Calculated properties

PBE0@PBE gives a Sr$_{3}$P$_{4}$(010) slab [No. 43] (t$_{film}$ = 8.6 Å) an IP of 3.9 eV. HSEsol predicts that a sheet of Hf4S4TeSe3 (remark: doubtful) has an IP of 5.7 eV. DFT-r2SCAN predicts that the (110) surface of LiGaSe2 [I-42d] (8.3 Å film) has an IP of 6.3 eV. DFT (LDA) gives the (010) surface of Pb3Sn2S5 [C2/m] (8.8 Å film) an IP of 4.2 eV. rev-vdW-DF2 gives a BaMgSi(100) slab [No. 129] (t$_{film}$ = 4.6 Å) an IP of 2.3 eV. DFT-HSE06 predicts that a beta-tin nitride(0001) slab [No. 176] (t$_{film}$ = 3.4 Å) has an IP of 6.8 eV. As measured, Sn3N4 (Fd-3m) has an ionisation energy of 5.9 eV (film). DFT-PBEsol predicts that a sheet of SnGeTe2 (remark: doubtful) has an IP of 4.0 eV. DFT-PBEsol predicts that a BeZn$_{2}$S$_{2}$Se(010) slab [No. 44] (t$_{film}$ = 5.6 Å) has an IP of 5.7 eV. PBE+D3(BJ) predicts that a sheet of CdGeI4 [Pm] (3 layers) has an IP of 5.8 eV. DFT (LDA) gives the (11-20) surface of In3P2As [P3m1] (8.4 Å film) an IP of 5.2 eV. revPBE+D3(BJ) gives the (010) face of CdP$_{4}$ (cadmium tetraphosphide) [No. 14] (t$_{film}$ = 10.2 Å) (remark: doubtful: the cells may differ in a second way, such as a distortion that only some of them made, so their differences needn't come from the stated change) an IP of 4.6 eV. DFT-PBE predicts that an ordered Sc$_{0.75}$In$_{0.25}$N(010) slab [No. 12] (t$_{film}$ = 8.1 Å) has an IP of 3.8 eV. DFT-PBEsol predicts that the (010) face of PbSO$_{3}$ (lead sulfite) [No. 11] (t$_{film}$ = 8.0 Å) has an IP of 6.0 eV. PBE+D3(BJ) predicts that an In$_{2}$GaP$_{3}$(100) slab [No. 119] (t$_{film}$ = 4.1 Å) has an IP of 5.4 eV. DFT-r2SCAN gives an ordered Sc$_{0.75}$Al$_{0.25}$N(11$\bar{2}$0) slab [No. 166] (t$_{film}$ = 4.6 Å) an IP of 3.5 eV. HSE06@PBE predicts that C substituting for N in a sheet of BN (6.25% C) has an IP of 6.4 eV. DFT-r2SCAN predicts that the (10-10) surface of KBiS2 [R-3m] (4.8 Å film) has an IP of 4.2 eV. RPBE predicts that a nanosheet of ZrSe$_{2}$ (zirconium diselenide) has an IP of 5.4 eV. DFT-PBE predicts that the (0001) face of low quartz (silica) (t$_{film}$ = 9.1 Å) has an IP of 8.4 eV. Measurements on SiO2 (amorphous) find an ionisation energy of 9.4 eV. HSEsol predicts that a B1 zinc oxide(001) slab (t$_{film}$ = 8.5 Å) has an IP of 6.2 eV. In experiments on ZnO (P63mc), the ionisation energy is 7.3 eV (n-type, depends on adsorbed gases). vdW-DF predicts that an ordered Ga$_{0.5}$Al$_{1.5}$S$_{3}$(010) slab [No. 8] (t$_{film}$ = 7.2 Å) has an IP of 5.8 eV. DFT-r2SCAN gives a 4H-germanium(0001) slab (20.0 Å film with H-terminated surfaces) an IP of 4.4 eV. DFT-PBE predicts that a cubic ruthenium diselenide(001) slab (t$_{film}$ = 11.9 Å) has an IP of 4.9 eV. r²SCAN+rVV10 gives a two-dimensional crystal of monoclinic Sb2SSeTe [P2_1/m] (2 layers thick) an IP of 5.0 eV. r²SCAN+rVV10 predicts that a nanosheet of TiAsCl [No. 156] (1-layer) (remark: doubtful) has an IP of 5.5 eV. PBE+D3 gives a nanosheet of Bi$_{4}$AsTe$_{4}$Cl [No. 12] (1-layer) an IP of 4.9 eV. DFT-PBE gives a Sn$_{2}$CGe(11$\bar{2}$0) slab [No. 160] (t$_{film}$ = 6.0 Å) an IP of 4.3 eV. DFT (LDA) gives a pyrite-type germanium dioxide(001) slab (t$_{film}$ = 9.5 Å) an IP of 7.8 eV. DFT-PBEsol predicts that the (11-20) surface of Zn5S2Te3 [R3m] (4.1 Å film) has an IP of 5.6 eV. r²SCAN+D3(BJ) predicts that a sheet of WMoS2Te2 [Cm] (1 layer) has an IP of 5.2 eV. DFT-PBE gives a rock-salt lithium chloride(110) slab (t$_{film}$ = 8.9 Å) an IP of 6.6 eV. DFT-PBE predicts that a LT-TiPtGe(110) slab (t$_{film}$ = 10.6 Å) has an IP of 4.3 eV.